Computed values

Calculations on half-Heusler CoTiSb ((001) biaxial strain, ε = +0.8%) with DFT-LDA yield a strain-induced change in total energy of 1.712 meV per atom and a ⟨σ_∥⟩ (tension positive) of 2.625 GPa.
With SOGGA, we obtain for cubic Co₄CuNb (space group F4̄3m, #216) a cell volume per atom of 11.4 Å^3/atom.
With PET-MAD-S 1.6 (machine-learned potential), we obtain for monoclinic KFr₂IBr₂ (space group C2/m, #12) a G_VRH of 5.08 GPa, a Hill-averaged Young's modulus of 12.93 GPa, a maximum phonon frequency at Γ (simulation cell) of 115.7 cm⁻¹, an energy of mixing ΔE_mix (reference states: Fr₂KI₃ and Fr₂KBr₃, both in space group P3̄m1) of 6.235 meV per atom, a Voigt-Reuss-Hill Poisson ratio ν_VRH of 0.271 and a polycrystalline longitudinal elastic wave velocity v_l of 1.927 km s⁻¹.
With rMS-RPBEl, we obtain for orthorhombic InCd₂NaSe₂S₂ (space group Fmm2, #42) a formation energy per atom of -0.68 eV per atom.
Calculations on tetragonal LaBaS₂F (space group P4/nmm, #129) ((100) biaxial strain, ε = -1%) with PET-OMat-S (machine-learned potential) yield a strain-induced change in total energy of 1.395 meV per atom and a ⟨σ_∥⟩ (tension positive) of -0.867 GPa.
Calculations on orthorhombic ordered Mg₀.₂₅Cd₀.₇₅Se₀.₅Te₀.₅ (space group Amm2, #38) with GGA-PBEsol yield an electron effective mass of 0.08 m_e.
With GGA-PBEsol, we obtain for tetragonal In₂S₂Se (space group I4₁md, #109) a cell volume per atom of 30.5 Å^3/atom.
Calculations on BaMgBiF (space group P4/nmm) with HSE yield a theoretical smallest valence-to-conduction band gap at the same k-point of 1.541 eV. When BaMgBiF (P4/nmm) is measured, the band gap is 0.9 eV (LaOAgS-type (1111) tetragonal, powder, diffuse reflectance).
Calculations on orthorhombic Al₅Ge (space group Cmmm, #65) with GGA-PBEsol yield a DOS near E_F (about ±0.2 eV) of 0.420 states/eV per atom.
With r²SCAN, we obtain for orthorhombic Al₄PtRh₃ (space group Pmmm, #47) (at 1.5 GPa) a DOS near E_F (about ±0.2 eV) of 0.257 states/eV per atom.
With M06-SX, we obtain for hexagonal AuEuGe (space group P6̄m2, #187) a total magnetic moment per atom of 2.32 Bohr magnetons per atom.
With SCAN, we obtain for monoclinic CaClI (space group C2/m, #12) (-1.5% [001] uniaxial strain) a theoretical E_g of 4.63 eV.
With r²SCAN, we obtain for rhombohedral YMg₂SbO₆ (space group R3̄, #148) an electron effective mass of 0.44 m_e.
Calculations on Hg2Sn2As3Sb (space group C2) with MACE-MPA-0 (machine-learned potential) (remark: without LO-TO splitting) yield a highest phonon wavenumber at q = 0 (without LO–TO splitting) of 188 cm⁻¹.
Calculations on monoclinic Al₂GaN₂P (space group Cm, #8) with MGGAC yield a harmonic average of the effective mass of holes over crystal directions of 0.441 m_e.
Calculations on tetragonal GaNi₅As (space group P4/mmm, #123) with SevenNet-l3i5 (machine-learned potential) (remark: without LO-TO splitting) yield a highest phonon wavenumber at q = 0 (without LO–TO splitting) of 274 cm⁻¹.
Calculations on orthorhombic PtMo₃Nb₄ (space group Pmmm, #47) ((001) biaxial strain, ε = +3%) with HSE yield a cell volume per atom of 17.0 Å^3/atom.
Calculations on BeO2 (space group Pa-3) (+2% biaxial strain in the (001) plane, other dimensions held) with r²SCAN+D3(BJ)-ATM yield a theoretical E_g of 4.75 eV.
Calculations on TiRhIrIn (space group F-43m) with HSE yield a DOS near E_F (about ±0.2 eV) of 0.624 states/eV per atom.
With r²SCAN, we obtain for chalcopyrite AlAgS₂ (+1% [001] uniaxial strain) a strain-induced change in total energy of 0.227 meV per atom and a uniaxial stress (tension positive) of 0.345 GPa.
With r²SCAN, we obtain for trigonal Al₂InNAs₂ (space group P3m1, #156) a cell volume per atom of 20.1 Å^3/atom.
With r²SCAN, we obtain for tetragonal Ga₂Au₂Y (space group I4/mmm, #139) a density ρ of 10.49 g/cc, a mean nearest-neighbour (NN) spacing of 2.731 Å, an a-axis lattice constant of 4.026 Å, a c-axis length of 12.16 Å and a mean distance d_avg of the 8 nearest atoms from the Ga site of 2.736 Å.
Calculations on trigonal CGe₂Si₅ (space group P3m1, #156) (sheared by +2.25% between the [112̄0] and [11̄00] axes) with DFT-LDA yield a DOS near E_F (about ±0.2 eV) of 0.073 states/eV per atom, a strain-induced change in total energy of 1.758 meV per atom and a shear stress of 1.399 GPa.
With HSE, we obtain for Sr2SnS3Se (space group Ama2) an a-axis lattice constant of 10.05 Å, a unit cell dimension b of 10.64 Å, a c-axis length of 7.463 Å, a density ρ of 3.904 g/cc and a mean nearest-neighbour (NN) spacing of 2.594 Å.
With MACE-MPA-0 (machine-learned potential), we obtain for rhombohedral Pt₄P₃N₅ (space group R3, #146) a cell volume per atom of 12.6 Å^3/atom.
With r²SCAN+rVV10, we obtain for Ta2Fe3Mn (space group R-3m) a cell volume per atom of 13.3 Å^3/atom.
With r²SCAN, we obtain for tetragonal CuHfSi₂ (space group P4/nmm, #129) ((001) biaxial strain, ε = -1.2%) (remark: without LO-TO splitting) a highest phonon wavenumber at q = 0 (without LO–TO splitting) of 367 cm⁻¹.
Calculations on orthorhombic ZrBa₆Te₃Se₅ (space group Fmm2, #42) with GGA-PBEsol yield a speed of sound (shear waves, polycrystal) of 1.956 km s⁻¹ and an elastic Debye temperature θ_D of 192.7 K.
With r²SCAN, we obtain for rhombohedral ordered Mg₀.₅Hg₀.₅S (space group R3̄m, #166) ((0001) biaxial strain, ε = -0.5%) a (0001) out-of-plane strain of 0.148 %.
With rev-vdW-DF2, we obtain for rhombohedral RhNaSe₂ (space group R3̄m, #166) an electron effective mass of 0.26 m_e.
Calculations on tetragonal V₂LuYSe₈ (space group I4̄, #82) ((001) biaxial strain, ε = +0.75%) with r²SCAN yield a cell volume per atom of 24.9 Å^3/atom.
With HSE, we obtain for NiAl3 (space group C2/m) (-1% uniaxial strain along [100]) (remark: doubtful: it relaxed to a cell whose proportions differ from the given one's by over 8%) a lowest optical phonon frequency at Γ (imaginary shown as negative) of 124.7 cm⁻¹.